Calculated properties

Crystal, Symmetry, System, experimental value, Theory, Remark, Result
face-centered tetragonal In, -, +1% isotropic strain within the (110) plane, -, r2SCAN, doubtful, E(ε) − E(0) -0.288 meV atom⁻¹
half-Heusler CoSbZr, -, in the ZrCoBi lattice, -, LDA, -, effective mass of electrons 1.73 m₀
Ti, P6/mmm, at 4 GPa, Ti (P63/mmc) at ambient pressure: resistivity 41.7 μΩ cm (298 K), PBEsol, -, bulk resistivity at room temperature 46.1 μΩ-cm
Ge2Si, I41/amd, "+3% biaxial strain in the (001) plane, other dimensions held", -, PBEsol, -, E(ε) − E(0) 20.67 meV atom⁻¹; mean in-plane stress σ∥ (positive = tensile) 4.725 GPa
cubic AsB, -, -, volume 13.63 Å³/atom (diffraction), GFN1-xTB (tight binding), -, cell volume per atom 13.1 Å^3/atom
cubic CNb, -, -, -, r2SCAN, -, density of states within about 0.2 eV of the Fermi energy 0.353 states/eV per atom; average band velocity magnitude at EF 8.447 10⁵ m/s; direction-averaged ωp 7.667 eV; ρ × λ (directional average) 7.158 10⁻¹⁶ Ω m²
ordered Zr₀.₇₅Ti₀.₂₅O₂, C222, -, -, rigid-ion Morse (force field), -, "energy of mixing ΔE_mix (reference states: TiO₂ and ZrO₂, both in space group I41/amd) 21.00 meV atom⁻¹"
GeN₂Zn, R3̄m, "(0001) in-plane biaxial strain of -3.6%, no out-of-plane cell relaxation", "unstrained GeN2Zn (Pna21): highest zone-centre phonon 785.9 cm⁻¹ (single crystal, polarized micro-Raman)", PBE, without LO-TO splitting, highest optical phonon frequency at Γ 657 cm-1
AlBN₂, P4̄m2, +2% isotropic strain within the (110) plane, -, GW (G0W0 from PBEsol), -, calculated direct band gap 4.510 eV
SeZn, -, +1.5% isotropic strain within the (001) plane, unstrained SeZn (F-43m): electron mass 0.17 m_e, AM05, -, effective mass of electrons 0.10 m₀
TaW₃, P4₂/mmc, -, -, MACE-MPA-0 (machine-learned potential), -, K0 258 GPa
B₆Nb₂Ta, R3̄m, -, -, PBE, -, K0 295 GPa
cubic SZn, -, shear strain of +6.75% between the [001] and [110] directions, "unstrained SZn (sphalerite, F-43m): band gap 3.6 eV", GW (G0W0 from PBE), -, calculated energy band gap 3.12 eV
Ca₂Ge, Fm3̄m, -, -, PBEsol, -, isotropic shear modulus μ (Hill approximation) 24.80 GPa; polycrystalline Young's modulus (Hill) 60.94 GPa; second-order elastic constant C11 83.39 GPa; second-order elastic constant C12 14.44 GPa; second-order elastic constant C44 19.84 GPa; highest phonon frequency at q = 0 for the cell used in the calculation 237.7 cm-1
CuIn₂, P3̄m1, -, -, SCAN, -, density of states within about 0.2 eV of the Fermi energy 0.335 states/eV per atom
rock-salt CaS, -, "ε_[001] = +2%, uniaxial", -, PBEsol, doubtful, effective mass of electrons 0.41 m₀
Si2N2O, Cmc21, at 3 GPa, -, PBEsol, -, calculated energy band gap 5.14 eV
rock-salt PSc, Fm3̄m, -, volume 18.74 Å³/atom (diffraction), LDA, -, cell volume per atom 17.7 Å^3/atom
O₄ScTa, I4̄m2, -, -, PBEsol, -, enthalpy of formation -3.27 eV/atom
BGaP₂, P3m1, +3.6% isotropic strain within the (0001) plane, -, LDA, -, hole effective mass mh* harmonically averaged over directions 0.307 m₀; E(ε) − E(0) 30.17 meV atom⁻¹; mean in-plane stress σ∥ (positive = tensile) 8.205 GPa
Al₂Si₂Sr₃, Immm, -, -, MACE-MPA-0 (machine-learned potential), -, enthalpy of formation -0.41 eV/atom
WVC2, P-3m1, -, -, r2SCAN, -, enthalpy of formation -0.15 eV/atom
rutile O₂Sn, -, starting from orthorhombic Pnnm, volume 11.91 Å³/atom (diffraction), PBE, -, cell volume per atom 12.5 Å^3/atom
rock-salt BaO, Fm3̄m, -, highest zone-centre phonon 146 cm⁻¹ (infrared TO mode), PBEsol, doubtful; without LO-TO splitting, highest optical phonon frequency at Γ 78 cm-1